DFT results

At the PET-OMat-S (machine-learned potential) level, HfTaNb (I4mm) (remark: without LO-TO splitting) shows a maximum zone-center phonon frequency (no LO-TO splitting) of 189 cm-1.
According to HSE06, TaPd (P4/nmm, no. 129) (+0.8% uniaxial strain along [100]) (remark: without LO-TO splitting) has a maximum zone-center phonon frequency (no LO-TO splitting) of 203 cm-1.
According to SevenNet-0 (machine-learned potential), SrZn₂O₃ (Immm, no. 71) (remark: without LO-TO splitting) has a maximum zone-center phonon frequency (no LO-TO splitting) of 542 cm-1.
According to PBEsol, ordered Zn₀.₂₅Mg₀.₇₅S₀.₇₅Se₀.₂₅ (R3m, no. 160) (+1.5% biaxial strain in the (11-20) plane, other dimensions held) (remark: without LO-TO splitting) has a maximum zone-center phonon frequency (no LO-TO splitting) of 376 cm-1.
According to MACE-MPA-0 (machine-learned potential), NiPdAu₂Sn₈ (I4/mmm, no. 139) (remark: without LO-TO splitting) has a maximum zone-center phonon frequency (no LO-TO splitting) of 142 cm-1.
At the PET-OMat-S (machine-learned potential) level, Zn₆SeTe₅ (P-4m2, no. 115) (remark: without LO-TO splitting) shows a maximum zone-center phonon frequency (no LO-TO splitting) of 202 cm-1.
According to r2SCAN, In₇PAs₆ (R3m, no. 160) (at 8 GPa) (remark: without LO-TO splitting) has a maximum zone-center phonon frequency (no LO-TO splitting) of 357 cm-1.
According to PBEsol, wurtzite GaN (P63mc) (remark: without LO-TO splitting) has a maximum zone-center phonon frequency (no LO-TO splitting) of 678 cm-1. Measurements on GaN (P63mc) find a highest zone-centre phonon of 692 cm⁻¹ (300 K, inelastic x-ray scattering).
According to PBEsol, MgZn₂Te₃ (P-3m1, no. 164) (remark: without LO-TO splitting) has a maximum zone-center phonon frequency (no LO-TO splitting) of 214 cm-1.
According to r2SCAN, PbSnO₃ (R-3c, no. 167) (remark: without LO-TO splitting) has a maximum zone-center phonon frequency (no LO-TO splitting) of 746 cm-1.
According to r2SCAN+D3(BJ), TiTe₃ (P2₁/m, no. 11) (at 8 GPa) (remark: without LO-TO splitting) has a maximum zone-center phonon frequency (no LO-TO splitting) of 292 cm-1.
According to HSE06, quaternary Heusler MnCoNiSn (remark: without LO-TO splitting) has a maximum zone-center phonon frequency (no LO-TO splitting) of 231 cm-1.